r2SCAN0 predicts that CdMg2Se4Zn (Pmm2, orthorhombic) has a volume of 25.7 Å³ per atom.
BEEF-vdW predicts that AsCd4P2Rb (R-3m, rhombohedral) has a volume of 27.4 Å³ per atom.
GGA-PBEsol predicts that AgPd2Pt5 (Amm2, orthorhombic) has a volume of 15.1 Å³ per atom.
PET-OMat-S (machine-learned potential) gives BaCoMnP2 (I-4m2, tetragonal) a volume of 18.4 Å³ per atom.
LDA gives AlAsGa2N2 (P3m1, trigonal) a volume of 13.8 Å³ per atom.
SevenNet-0 (machine-learned potential) gives B4HfY (Immm, orthorhombic) a volume of 10.9 Å³ per atom.
OFR2 gives CSi (C2/m, monoclinic) a volume of 10.9 Å³ per atom. When CSi (R3m) is measured, the volume is 10.35 Å³/atom (diffraction).
r²SCAN gives BrPZn2 (I-42d, tetragonal) (uniaxial strain ε = -1% along [001]) a volume of 23.4 Å³ per atom.
SevenNet-0 (machine-learned potential) predicts that AgAuBa2Sb2 (Pc, monoclinic) (uniaxial strain ε = +0.5% along [100]) has a volume of 32.8 Å³ per atom.
r²SCAN predicts that BaO4Se (I4_1/amd, tetragonal) has a volume of 17.7 Å³ per atom. Experimentally, BaO4Se (Pnma) has a volume of 15.65 Å³/atom (diffraction).
HSE06 gives Cu2GeSTe2 (Imm2, orthorhombic) (uniaxial strain ε = -1.5% along [001]) a volume of 23.9 Å³ per atom.
HSE06 gives GeS2 (P2_1, monoclinic) a volume of 25.8 Å³ per atom. In experiments on GeS2 (I-42d), the volume is 22.88 Å³/atom (diffraction).